Formula  Symmetry  Theory  Result  measured
ThFe2Si2  I4/mmm  r2SCAN, for the best-conducting or the mean polarisation  E_pl of the lowest plasmon mode (best-conducting or average polarization) 16.47 eV  -
Ba3NTe  P63/mmc  GGA-PBE  largest atom-resolved magnetic moment 0.02 μ_B; μ_0M_s 0.03 T; magnitude of the spin polarization at the Fermi level 22 %  -
LiYSe2  R-3m  r2SCAN+rVV10  computed smallest direct gap 3.10 eV  -
NaTlBi2S4  C2/m  r2SCAN+rVV10  magnetization M 0.0 μB/atom  -
Li2VO3  Fddd  r2SCAN+U  magnetization M 0.0 μB/atom  -
CrB-type HfAl  Cmcm  GGA-PBEsol  intrinsic resistivity at 300 K 28 micro-ohm cm  -
Cs3Rb(TeO3)2  P321  r2SCAN+rVV10  volumetric mass density 4.67 g cm⁻³; E_compound − E_competing phases -3 meV atom⁻¹; cohesive energy of the solid 3.78 eV per atom  -
Li3Pb4  P4/mmm  r²SCAN  lowest principal plasma energy 9.00 eV; solar absorptance α_s (flat surface) 4 %; plasmonic figure of merit −ε′/ε″ at 250 nm 0.07; reflectance at 250 nm 35 %; T_vis (daylight, 10 nm thick film) 39 %; 250 nm reflectivity contrast between light polarizations 3 points  -
Ge2TeSe  R3m  r2SCAN with independent particles and G0W0's gap, at long wavelengths  Δn(ω→0) in the IPA 0.375; n(0) (IPA) 5.19  -
BaSrO2  Pmmn  HSE  formation energy per atom -2.6 eV per atom  -
Hf2ZrSb  I-4  r²SCAN  volumetric mass density 10.51 g cm⁻³; cohesive energy of the solid 5.71 eV per atom; total DOS at the Fermi energy 0.542 per eV per atom  -
ordered BaZr0.5Ti0.5O3  Amm2  r²SCAN  computed band gap 3.3 eV  BaZr0.5Ti0.5O3 (alloy, Pm-3m): band gap 3.3 eV (diffuse reflectance)